Calculated properties

crystal	space group	system	method	remark	result	measured
trigonal Hf2W2AlC3	P-3m1, no. 164	-	DFT (r2SCAN)	-	density of states within about 0.4 eV of the Fermi energy 0.307 states/eV per atom	-
Mg6HgSn	P4/mmm	-	DFT-PBE	-	density of states within about 0.2 eV of the Fermi energy 0.421 states/eV per atom	-
tetragonal Sr2TiSnO6	P4/mmm, no. 123	-	DFT-PBEsol	-	a-axis lattice constant 3.985 Å; unit cell dimension c 7.939 Å; density 5.767 g/cm3; average nearest-neighbor distance ⟨dNN⟩ 2.124 Å	-
orthorhombic InAu3S2	Pmma, no. 51	-	r²SCAN+D3(BJ)	doubtful: it includes the strain energy of another functional's geometry	ΔEf -0.05 eV per atom	-
CdI2-type SnSe2	-	-1.2% biaxial strain in the (0001) plane	PBE+D3(BJ)	without LO-TO splitting	highest-frequency Γ mode without LO–TO splitting 248 1/cm	-
tetragonal Cs3BrI2	I4/mmm, no. 139	-2.25% biaxial strain in the (001) plane	DFT-PBE	-	direction-averaged optical dielectric constant 2.839	-
BaCaZr2O6	Amm2	on the lattice of BaSrZr2O6	DFT (LDA)	-	hole effective mass mh* harmonically averaged over directions 1.808 mₑ	-
rhombohedral Sc2InGaO6	R32, no. 155	R32 order with 100% unlike pairs	SevenNet-0 (machine-learned potential)	-	Voigt–Reuss–Hill shear modulus 61.17 GPa; E_VRH 164.0 GPa; Γ-point frequency of the computational cell's topmost phonon branch 640.4 1/cm; configurational energy (R3 ordering taken as zero) 22.13 meV atom⁻¹; νH 0.340; speed of sound (longitudinal, polycrystalline) 6.975 km/s	-
orthorhombic NaRb3H4	Pmmm, no. 47	+0.5% uniaxial strain along [010]	DFT-PBE	-	computed Eg^dir 2.383 eV	-
W4GaS8	F-43m	+1.5% biaxial strain in the (001) plane, other dimensions held	PET-OMAD-S (machine-learned potential)	-	total energy per atom referenced to zero strain 5.700 meV atom⁻¹; ⟨σ∥⟩ (tension positive) 3.368 GPa	-
tetragonal ScInAlN3	I4mm, no. 107	+0.5% biaxial strain in the (001) plane	DFT-PBEsol	-	mean atomic volume 10.9 Å³/atom	-
MoSi	Cmmm	-	DFT-PBEsol	doubtful: it includes the strain energy of another functional's geometry	ΔEf -0.10 eV per atom	-
Th2Sn3Bi3	R-3m	+1.5% uniaxial strain along [0001]	DFT-PBEsol	-	total energy per atom referenced to zero strain 1.590 meV atom⁻¹; stress along the uniaxial loading direction (positive for tension) 1.146 GPa	-
monoclinic CaMgCl4	C2/m, no. 12	-	PBE+D3(BJ)	-	smallest first-neighbour distance of chlorine 2.496 Å; longest center-to-vertex distance in the Cl coordination polyhedron 2.737 Å	-
Co2PtNiSi4	Pm	-	SevenNet-0 (machine-learned potential)	-	ΔEf -0.60 eV per atom	-
Al4SbAs3	P-43m	-	DFT-PBE	doubtful	mean atomic volume 25.1 Å³/atom	-
orthorhombic TiPtSi	Pnma, no. 62	on the lattice of TiNiSi	WC	-	computed bandgap energy 0.00 eV	-
HfSiO4	F-43m	-	RPBE	-	mean atomic volume 23.8 Å³/atom	HfSiO4 (I41/amd): volume = 10.73 Å³/atom (diffraction)
Sr2NbTiO6	P4/mmm	+2.25% shear strain between [110] and [001]	DFT (LDA)	-	average nearest-neighbor distance ⟨dNN⟩ 2.102 Å; smallest first-neighbour distance of oxygen 1.946 Å; longest center-to-vertex distance in the O coordination polyhedron 1.979 Å	-
hexagonal Ti6ZnSn	P-6m2, no. 187	-0.5% biaxial strain in the (11-20) plane	DFT-PBEsol	-	a-axis lattice constant 5.703 Å; unit cell dimension c 4.647 Å; density 5.949 g/cm3; average nearest-neighbor distance ⟨dNN⟩ 2.843 Å; smallest first-neighbour distance of titanium 2.837 Å; longest center-to-vertex distance in the Ti coordination polyhedron 2.904 Å	-
Zr4As5P3	Pm	+2.25% shear strain between [010] and [100]	DFT (LDA)	-	average nearest-neighbor distance ⟨dNN⟩ 2.622 Å; smallest first-neighbour distance of arsenic 2.447 Å; longest center-to-vertex distance in the As coordination polyhedron 2.968 Å	-
tetragonal HgBr	I4/mmm, no. 139	-	PBEsol+D3(BJ)	doubtful: it relaxed to a cell whose proportions differ from the given one's by over 8%	computed bandgap energy 0.55 eV	-
Cu2ZrP2	P-3m1	+1.2% uniaxial strain along [0001]	DFT-PBEsol	-	density of states within about 0.2 eV of the Fermi energy 0.150 states/eV per atom; total energy per atom referenced to zero strain 1.211 meV atom⁻¹	-
tetragonal NiCu4Zn5	P4/mmm, no. 123	-	PET-OMat-S (machine-learned potential)	-	bulk elastic modulus 117 GPa	-
Al4TeSe2S	P3m1	+1.6% uniaxial strain along [1-100], other dimensions held	HSE06@PBE	-	computed bandgap energy 1.21 eV	-
trigonal Cs2PtC2	P-3m1, no. 164	-	DFT (r2SCAN)	-	density 5.505 g/cm3; average nearest-neighbor distance ⟨dNN⟩ 2.233 Å; a-axis lattice constant 5.692 Å; unit cell dimension c 5.212 Å; average of the 3 shortest interatomic distances from the Cs site 3.330 Å	a = 5.63, c = 5.229 Å (diffraction)
hexagonal SrCuSb	P6_3/mmc, no. 194	+2% uniaxial strain along [0001], other dimensions held	DFT-PBE	-	total energy per atom referenced to zero strain 1.980 meV atom⁻¹; stress along the uniaxial loading direction (positive for tension) 1.212 GPa	-
tetragonal NaBiZr2O6	P4/mmm, no. 123	-	DFT-PBE	-	density 5.985 g/cm3; average nearest-neighbor distance ⟨dNN⟩ 2.228 Å; a-axis lattice constant 4.125 Å; unit cell dimension c 8.324 Å; average of the 12 shortest interatomic distances from the Na site 3.051 Å	-
trigonal TaSiC2	P3m1, no. 156	-	DFT-PBE	-	ΔEf -0.02 eV per atom	-
tetragonal K2BrI	P4/mmm, no. 123	-	DFT-PBE	without LO-TO splitting	highest-frequency Γ mode without LO–TO splitting 121 1/cm	-
monoclinic Ga3AlB2N6	Cm, no. 8	-	DFT (r2SCAN)	doubtful	hole effective mass mh* harmonically averaged over directions 0.733 mₑ	-
NiO8Cl2	-	2D sheet, -0.5% biaxial strain in its plane	PBEsol+U	-	ionization energy 8.29 eV	-